We ran DFT (PBEsol) on TiSi4C5 (I-4) (remark: without LO-TO splitting) and found that its highest optical phonon frequency at Γ is 808 cm⁻¹.
When Ni₄MnCu₃ (Fmm2, orthorhombic) is calculated with PET-OMat-S (machine-learned potential), the isotropic shear modulus μ (Hill approximation) is 69.02 GPa, the Young's modulus (Voigt–Reuss–Hill average) is 176.9 GPa, the maximum zone-centre vibrational frequency of the computational cell is 281.9 cm⁻¹, the Poisson's ratio (Hill) is 0.281, the polycrystalline longitudinal sound velocity is 5.088 km/s and the S-wave velocity of the polycrystalline material is 2.807 km/s.
When Ru₂PtNi (Pmmm, orthorhombic) is calculated with DFT (PBEsol) (remark: without LO-TO splitting), the highest optical phonon frequency at Γ is 237 cm⁻¹.
When KTaAs₂ (I4̄2d, tetragonal) is calculated with hybrid DFT (HSE06), the lattice parameter a is 7.121 angstrom, the unit-cell edge length c is 10.77 angstrom, the calculated density is 4.499 g/cc, the nearest-neighbor distance averaged over all atoms is 2.682 angstrom, the d_min(K–first shell) is 3.404 angstrom and the longest K bond length in the first coordination shell is 3.404 angstrom.
We ran DFT (r2SCAN) on BaMgOS (P63mc) and found that its theoretical minimum direct energy gap is 4.216 eV.
We ran GW (G0W0@PBEsol) on Cd₃Se₂Te (Pmm2, orthorhombic) (in the Hg₃Se₂Te lattice) and found that its theoretical Eg is 0.9 eV.
We ran DFT (PBEsol) on ZrRuAuZn (I4̄m2, tetragonal) and found that its mean ρ0 × λ over crystal directions is 13.44 10⁻¹⁶ Ω m², its ρ0λ within the basal plane is 33.08 10⁻¹⁶ Ω m², its c-axis resistivity–mean free path product is 6.142 10⁻¹⁶ Ω m², its Poisson's ratio (Hill) is 0.359, its polycrystalline longitudinal sound velocity is 4.634 km/s and its S-wave velocity of the polycrystalline material is 2.171 km/s.
We ran DFT (PBEsol) on In2Al5P3As4 (R3m) (-4.5% uniaxial strain along [0001]) and found that its lowest Γ-point phonon frequency excluding acoustic modes (imaginary reported as negative) is 35.19 cm⁻¹.
We ran MACE-MPA-0 (machine-learned potential) on Mg4Pd3AuAl2 (C2) and found that its S-wave velocity of the polycrystalline material is 2.209 km/s and its Debye temperature ΘD from the average sound velocity is 281.2 K.
When Pb₄ZnSSe₄ (R3m, rhombohedral) is calculated with DFT (PBEsol) (remark: doubtful), the mean high-frequency relative permittivity is 8.513 and the orientationally averaged refractive index in the long-wavelength limit is 2.918.
When InSnF5 (Immm) is calculated with DFT (LDA) (remark: doubtful: it includes the strain energy of another functional's geometry), the E_f is -2.4 eV atom⁻¹.
When CsBeSb (P6̄m2, hexagonal) is calculated with LDA (VWN), the hole eff. mass (directional harmonic avg.) is 0.309 mₑ.
We ran DFT (r2SCAN) on CuZn₂Ge (P6₃/mmc, hexagonal) and found that its E_f is 0.2 eV atom⁻¹.
When CaCu₄P₂ (R3̄m, rhombohedral) ((0001) biaxial strain, ε = +1%) is calculated with DFT (r2SCAN) (remark: without LO-TO splitting), the highest optical phonon frequency at Γ is 296 cm⁻¹.
We ran DFT (PBEsol) on TiTaCu (P4/nmm, tetragonal) and found that its V/N is 15 Å^3/atom.
When ZnGa2SiAs4 (I-42m) (+2% biaxial strain in the (100) plane) is calculated with DFT (r2SCAN), the lowest Γ-point phonon frequency excluding acoustic modes (imaginary reported as negative) is 82.87 cm⁻¹.
When ε-Mn is calculated with DFT (PBEsol), the V/N is 10 Å^3/atom. Experimentally, Mn (I-43m) has a volume of 12.21 Å³/atom (298 K, diffraction).
We ran PBEsol+DMFT on Hf₂Mn₃Ir (R3̄m, rhombohedral) (remark: not the ground state) and found that its largest local d moment surviving at long times in the paramagnet is 2.129 Bohr magnetons and its largest instantaneous d-electron local moment is 2.815 Bohr magnetons.
We ran DFT (PBEsol) on Ta₃MoN₂ (P3m1, trigonal) and found that its room-temperature resistivity is 36 micro-ohm cm.
When Ba₂SiS₄ (P2₁/m, monoclinic) is calculated with DFT (PBEsol), the Debye temperature ΘD from the average sound velocity is 241.4 K.
We ran DFT (PBEsol) on rhombohedral BaTiO3 (R3m) (+0.5% uniaxial strain along [11-20]) and found that its strain energy Es is 0.107 meV atom⁻¹ and its uniaxial stress (+ tensile, − compressive) is 0.786 GPa.
We ran r²SCAN+D3(BJ)-ATM on KBa₂TaO₅ (Immm, orthorhombic) (remark: doubtful) and found that its hole eff. mass (directional harmonic avg.) is 5.559 mₑ.
When Y₂ScInN₄ (P4/mmm, tetragonal) is calculated with DFT (r2SCAN), the theoretical minimum direct energy gap is 0.271 eV.
When Al₅P₂AsBi₂ (I4̄m2, tetragonal) is calculated with DFT (PBEsol), the E_f is -0.2 eV atom⁻¹.
We ran DFT (PBEsol) on YIn2GaN4 (P-42m) (remark: without LO-TO splitting) and found that its highest optical phonon frequency at Γ is 616 cm⁻¹.
We ran DFT (PBEsol) on TaNb5V4 (Amm2) and found that its calculated density is 8.953 g/cc, its nearest-neighbor distance averaged over all atoms is 2.701 angstrom, its lattice parameter a is 4.455 angstrom, its cell parameter along the b axis is 4.443 angstrom, its unit-cell edge length c is 15.92 angstrom and its average nearest-neighbor distance around Ta (CN = 8) is 2.766 angstrom.
We ran DFT (r2SCAN) on Mg₄Ga₂AsPN₈ (Pm, monoclinic) and found that its mean high-frequency relative permittivity is 4.518 and its orientationally averaged refractive index in the long-wavelength limit is 2.126.
We ran DFT (PBEsol) on Ni₅AuSn₆ (R3̄, rhombohedral) (remark: without LO-TO splitting) and found that its highest optical phonon frequency at Γ is 258 cm⁻¹.
When ScAgCd₂ (Fm3̄m, cubic) (in the ScAgZn₂ lattice) is calculated with HSE03, the theoretical Eg is 0.0 eV.
When Sc₂RuPt (P4/mmm, tetragonal) is calculated with DFT (r2SCAN) (remark: doubtful), the average vF is 5.521 10⁵ m/s.
When Ti2Pt2GeSi (P-4m2) (-1.2% biaxial strain in the (001) plane) is calculated with DFT (r2SCAN), the strain energy Es is 3.475 meV atom⁻¹ and the ⟨σ∥⟩ (tension positive) is -2.595 GPa.
We ran hybrid DFT (HSE06) on ScZrAl (P4/nmm, tetragonal) and found that its V/N is 21 Å^3/atom.